[SCAN] AlNbO4 [I-4m2]: computed band gap = 2.10 eV
[PBEsol] C54 TiSi₂, +1.6% (100) biaxial strain, out-of-plane dimension fixed: computed band gap = 0.00 eV [lab value: unstrained TiSi2 (Fddd): band gap = 0 eV (a metal, no gap)]
[r2SCAN+D3(BJ)] SrGa2H6 [R3m]: density = 2.922 g/cm³, mean distance to the nearest neighbour = 1.735 Å, lattice constant a = 4.997 Å, lattice constant c = 18.38 Å, mean distance from the Sr site to its 18 nearest neighbours = 3.083 Å
[SevenNet-l3i5 (machine-learned potential)] orthorhombic WRh₃Al₄ [Pmmm, No. 47]: energy of formation = -0.76 eV per atom
[r²SCAN] PbB2SnO6 [R-3], +3% uniaxial strain along [0001], other dimensions held: lowest optical phonon at the zone centre (negative if imaginary) = 75.65 cm⁻¹, mean electronic relative permittivity = 3.682, long-wavelength refractive index (mean over directions) = 1.919, birefringence (extraordinary less ordinary index) = -0.072
[PBEsol] orthorhombic Pt₂InZn [Pmmm, No. 47]: resistivity at 300 K = 5.9 μΩ cm
[r²SCAN] rhombohedral InAl₄P₄As [R3m, No. 160], under uniaxial strain of -1% in the [1-100] direction: static permittivity = 10.1
[HSE06] rhombohedral Sn₃SbO₄F₃ [R3, No. 146]: computed band gap = 3.51 eV
[r²SCAN] monoclinic TaMo₅ [P2/m, No. 10] (remark: without LO-TO splitting): top optical phonon = 276 cm⁻¹
[PBEsol] monoclinic RbKBi₂F₈ [C2/m, No. 12] (remark: doubtful): hole mass (harmonic mean over directions) = 3.282 m_e
[LDA] CrPt [P4/mmm] (remark: not the ground state; doubtful): volume = 12.9 Å³ per atom
[PBEsol] rhombohedral MgGeN₂ [R-3m, No. 166], (10-10) plane strained biaxially by -1.5%: lowest optical phonon at the zone centre (negative if imaginary) = 216.1 cm⁻¹, mean lattice thermal conductivity at 300 K = 23.01 W/(m K), lattice thermal conductivity across the c axis at 300 K = 25.35 W/(m K), lattice thermal conductivity along the c axis at 300 K = 18.33 W/(m K), mean lattice thermal conductivity at 300 K with a single isotope of each element = 24.50 W/(m K)